Calculated properties

Task: estimate the LDA result for CoPd3 [P4/mmm] (at 8 GPa).
Answer: density of states within about 0.2 eV of the Fermi level 0.992 states/eV per atom, mean Fermi velocity 3.699 10⁵ m/s, spin polarisation near the Fermi level -43.21 % and largest spin moment on one atom 1.945 μB
Experiment gives CoPd3 (phase not stated) at ambient pressure an ordered moment of 1.92 μB (for Co, neutron diffraction).

Q: What does PW91 give for PdPtSi2 [Pmn21] (+3% biaxial strain in the (001) plane)?
A: The density of states within about 0.2 eV of the Fermi level is 0.242 states/eV per atom.

Q: What does LDA give for niobium vanadium sulfide (NbVS4) [P-6m2]?
A: The density of states within about 0.2 eV of the Fermi level is 0.776 states/eV per atom, the spin polarisation near the Fermi level is -15.04 % and the largest spin moment on one atom is 0.583 μB.

Q: What does GGA-PBE give for titanium cadmium tin carbide (Ti4CdSnC2) [P-6m2]?
A: The density of states within about 0.2 eV of the Fermi level is 0.428 states/eV per atom.

Q: What does GGA-PBE give for a sheet of TiSnS2Se2 (on the lattice of TiReS2Se2)?
A: The density of states within about 0.2 eV of the Fermi level is 0.461 states/eV per atom.

Task: estimate the GGA-PBE result for PtNi3Cu2Al4 intermetallic [P3m1].
Answer: density of states within about 0.2 eV of the Fermi level 0.517 states/eV per atom

Task: estimate the LDA result for Mn6InSn intermetallic [P-6m2] (remark: not the ground state).
Answer: density of states within about 0.2 eV of the Fermi level 1.631 states/eV per atom, spin polarisation near the Fermi level 46.07 % and largest spin moment on one atom 1.411 μB

Task: estimate the PBEsol+SOC result for Cd [Fm-3m].
Answer: density of states within about 0.2 eV of the Fermi level 0.377 states/eV per atom, elastic constant C11 84.19 GPa, elastic constant C12 46.08 GPa and elastic constant C44 -2.14 GPa

Q: What does GGA-PBEsol give for Pt2Ni2SiGe3 [Pm] (+1.12% shear strain between [001] and [010])?
A: The density of states within about 0.2 eV of the Fermi level is 0.352 states/eV per atom, the energy relative to the unstrained cell is 0.337 meV/atom and the shear stress is 0.695 GPa.

Q: What does GGA-PBEsol give for hafnium chromium titanium nitride (HfCrTiN3) [Imm2]?
A: The density of states within about 0.2 eV of the Fermi level is 0.353 states/eV per atom, the spin polarisation near the Fermi level is -18.79 % and the largest spin moment on one atom is 2.177 μB.

Q: What does GGA-PBE give for ZrVSi2 [Pmc21]?
A: The density of states within about 0.2 eV of the Fermi level is 0.671 states/eV per atom.

Task: estimate the GGA-PBEsol result for lithium antimonide (LiSb) [P4/mmm].
Answer: density of states within about 0.2 eV of the Fermi level 0.290 states/eV per atom, mean Fermi velocity 13.28 10⁵ m/s, shear modulus (Hill average) 14.49 GPa, Young's modulus (Hill average) 39.21 GPa, elastic constant C11 129.0 GPa and elastic constant C12 5.68 GPa

Task: estimate the WC result for tungsten phosphide (WP) [P-6m2] (+1.5% biaxial strain in the (0001) plane).
Answer: density of states within about 0.2 eV of the Fermi level 0.419 states/eV per atom, mean Fermi velocity 6.339 10⁵ m/s, energy relative to the unstrained cell 7.494 meV/atom and mean in-plane stress, positive in tension 5.769 GPa

Q: What does LDA give for CoNi2Cu2 intermetallic [R3m] (at 15 GPa)?
A: The density of states within about 0.2 eV of the Fermi level is 0.915 states/eV per atom, the spin polarisation near the Fermi level is -48.61 % and the largest spin moment on one atom is 1.411 μB.

Q: What does WC give for Ag4AsI [I4/mmm]?
A: The density of states within about 0.2 eV of the Fermi level is 0.373 states/eV per atom.

Task: estimate the WC result for Ti [Im-3m].
Answer: density of states within about 0.2 eV of the Fermi level 2.150 states/eV per atom and mean Fermi velocity 3.094 10⁵ m/s

Task: estimate the rev-vdW-DF2 result for molybdenum rhenium selenide (MoReSe4) [P-6m2].
Answer: density of states within about 0.2 eV of the Fermi level 0.634 states/eV per atom

Q: What does r²SCAN give for Ni3CoAl6 [P3m1] (on the lattice of Ru3CoAl6)?
A: The density of states within about 0.2 eV of the Fermi level is 0.410 states/eV per atom.

Task: estimate the GGA-PBEsol result for La2TiCoO6 [Fm-3m] (at 8 GPa).
Answer: density of states within about 0.2 eV of the Fermi level 0.223 states/eV per atom, spin polarisation near the Fermi level 92.99 % and largest spin moment on one atom 0.851 μB
Measurements on La2TiCoO6 (P21/c) at ambient pressure find an ordered moment of 2.88 μB (for Co, 1.5 K, neutron powder diffraction).

Task: estimate the WC result for titanium aluminum nitride (TiAlN2) [P-4m2].
Answer: density of states within about 0.2 eV of the Fermi level 0.556 states/eV per atom and mean Fermi velocity 3.111 10⁵ m/s

Task: estimate the LDA result for lead germanide (Pb3Ge2) [R-3m].
Answer: density of states within about 0.2 eV of the Fermi level 0.475 states/eV per atom

Task: estimate the LAK result for LiMgPt4 intermetallic [P-6] (+2.4% biaxial strain in the (0001) plane).
Answer: density of states within about 0.2 eV of the Fermi level 0.471 states/eV per atom

Q: What does AM05 give for orthorhombic PtSi [Pnma]?
A: The density of states within about 0.2 eV of the Fermi level is 0.243 states/eV per atom.

Q: What does GGA-PBEsol give for epsilon-Ag3Sn (-1.2% biaxial strain in the (001) plane) (remark: doubtful: the k-mesh, or the interpolation on it, may be too coarse)?
A: The density of states within about 0.2 eV of the Fermi level is 0.274 states/eV per atom.